DFT results

Formula & Symmetry & Functional & Length of lattice vector a [Å] & Unit-cell parameter b [Å] & c lattice constant [Å] & measured \\
\hline
InBr & Cmcm & DFT-PBEsol & 4.479 & 12.09 & 4.494 & a = 4.46, b = 12.39, c = 4.73 Å (diffraction, on the paper's own axes) \\